| compound | symmetry | system | functional | remark | result | experiment |
|---|---|---|---|---|---|---|
| lithium metal | Im3̄m, No. 229 | - | PBE+D3 | - | mean atomic volume 19.0 Å^3/atom | volume 21.61 Å³/atom (293 K, diffraction) |
| Hf₃ZrS₅Se₃ | Pm, No. 6 | substitutional I impurity at the S site (I_S) (site 3 of 5), 1 in 10 | PBE+D3(BJ) | doubtful | total magnetization of the cell 0.311 μ_B; maximum site-projected spin moment 0.057 μ_B | - |
| HfSnS2Se2 | P2/m | - | PET-OMAD-S+D3(BJ) (machine-learned potential) | - | G_VRH 26.98 GPa; Young's modulus (Voigt–Reuss–Hill average) 66.85 GPa; Poisson's ratio (Voigt–Reuss–Hill average) 0.239 | - |
| vanadium dioxide | Pnma, No. 62 | (001) slab, 8.4 Å film | PBEsol | - | maximum site-projected spin moment 1.110 μ_B | - |
| InS | - | sheet | PBE | - | calculated E_gap 1.67 eV | - |
| BaPb₃ | R3̄m, No. 166 | - | r2SCAN | - | density of states N(E) averaged over approximately EF ± 0.4 eV 0.468 states/eV per atom | - |
| Re₂CrMoO₁₂ | - | isolated sheet | AM05 | - | total magnetic moment per atom 0.04 μB per atom | - |
| PbSnS₂ | R3̄m, No. 166 | (101̄0) slab, 3.6 Å film | PBE | - | ionization potential 4.33 eV | - |
| WSTe | P6₃mc, No. 186 | isolated sheet, 1 layer | LDA | doubtful | electron affinity 3.31 eV | - |
| fcc silver | - | (111) slab, 9.4 Å film | PBEsol | - | WF 4.54 eV | work function 4.46 eV ((111) face) |
| TiGeSi | F222, No. 22 | substitutional Sn impurity at the Si site (Sn_Si), 1 in 12 | PBEsol | - | density of states N(E) averaged over approximately EF ± 0.4 eV 0.381 states/eV per atom | - |
| Ru₂CoCuAl₂ | Cmmm, No. 65 | - | WC | - | total magnetic moment per atom 0.25 μB per atom | - |
| In2VPO8 | Amm2 | - | PBEsol | - | G_VRH 45.67 GPa; Young's modulus (Voigt–Reuss–Hill average) 115.9 GPa; maximum zone-centre vibrational frequency of the computational cell 1076 cm⁻¹; enthalpy of mixing ΔH_mix from the Cmcm end members InVO₄ and InPO₄ 15.06 meV/atom; Poisson's ratio (Voigt–Reuss–Hill average) 0.269; vL (polycrystal) 5.529 km/s | - |
| niobium monocarbide | F4̄3m, No. 216 | neutral H at an interstitial site (Hᵢ), 32-atom cell, C-rich | PBE | - | energy of formation -0.04 eV | - |
| 2H beta-gallium selenide | - | isolated sheet, 4 layers | PET-OMAD-S+D3(BJ) (machine-learned potential) | - | energy of cleavage 0.49 J/m^2 | - |
| cubic boron nitride | - | (110) slab, 14.0 Å film | RPBE | doubtful: it includes the strain energy of another functional's geometry | surface formation energy 2.85 J/m^2 | - |